Calculated properties

r2SCAN predicts that W2Co3PtNi2 (Pmm2) has a formation enthalpy of 0.10 eV atom⁻¹. SevenNet-0 (machine-learned potential) predicts that Mg₃CdO₄ (No. 166) has a formation enthalpy of -2.27 eV atom⁻¹. vdW-DF3-opt2 gives VAg₂LiS₃Se (No. 8) a formation enthalpy of -0.65 eV atom⁻¹. WC gives Ag₅Y₄Sr (No. 123) a formation enthalpy of -0.34 eV atom⁻¹. HSE06 predicts that Na2ZnSnSe4 (I-42m) (I-42m order with 33% unlike pairs) has a formation enthalpy of -0.78 eV atom⁻¹. rMS-RPBEl gives YPd2Zn (Pmma) a formation enthalpy of -0.69 eV atom⁻¹. r2SCAN predicts that Zn₃Se₂Te (No. 119) has a formation enthalpy of -0.73 eV atom⁻¹. LDA predicts that Pt₂NbS₄Te₂ (No. 12) (remark: doubtful: it includes the strain energy of another functional's geometry) has a formation enthalpy of -0.45 eV atom⁻¹. HSE06 predicts that AuCaBa₆ (No. 139) has a formation enthalpy of -0.04 eV atom⁻¹. LDA gives Ba₂Zn₂PBiO (No. 8) (remark: doubtful: it includes the strain energy of another functional's geometry) a formation enthalpy of -1.14 eV atom⁻¹. HSE06 predicts that Co4PdMn (Cm) (remark: doubtful: it includes the strain energy of another functional's geometry) has a formation enthalpy of -0.01 eV atom⁻¹. PBEsol gives ZnPdCo₂Sc₄ (No. 166) (ferromagnetically ordered) a formation enthalpy of -0.47 eV atom⁻¹. rev-vdW-DF2 predicts that NiFeTe (No. 164) has a formation enthalpy of -0.09 eV atom⁻¹. vdW-DF predicts that Ga₆InN₄As₃ (No. 160) (remark: doubtful: it includes the strain energy of another functional's geometry) has a formation enthalpy of -0.10 eV atom⁻¹. LDA gives GePbC₂ (No. 156) (remark: doubtful: it includes the strain energy of another functional's geometry) a formation enthalpy of 1.06 eV atom⁻¹. PET-OMat-S (machine-learned potential) gives Cu₃TiHf (No. 99) a formation enthalpy of -0.13 eV atom⁻¹. r2SCAN gives Co2NiPd (P21/m) (remark: doubtful: it includes the strain energy of another functional's geometry) a formation enthalpy of 0.06 eV atom⁻¹. r2SCAN gives IrRu₅ (No. 123) a formation enthalpy of 0.07 eV atom⁻¹. PBEsol gives Sc₄AsP₃S₈Se₈ (No. 5) a formation enthalpy of -0.72 eV atom⁻¹. PBEsol predicts that SnHgPb₂Te₄ (No. 10) has a formation enthalpy of -0.25 eV atom⁻¹. r2SCAN gives InCuPdHf (No. 216) a formation enthalpy of -0.49 eV atom⁻¹. PET-OMat-S (machine-learned potential) gives FeIrCaGe₂ (No. 119) a formation enthalpy of -0.48 eV atom⁻¹. HSE06 predicts that BaSrCdLaTe4 (Imma) (Imma order with 100% unlike pairs) (remark: doubtful: it includes the strain energy of another functional's geometry) has a formation enthalpy of -1.47 eV atom⁻¹. r2SCAN gives Cs2NpCl6 (Fm-3m) a formation enthalpy of -2.35 eV atom⁻¹. Measurements on Cs2NpCl6 (P-3m1) find a formation enthalpy of -1960 kJ/mol (298 K, solution calorimetry in hydrochloric acid).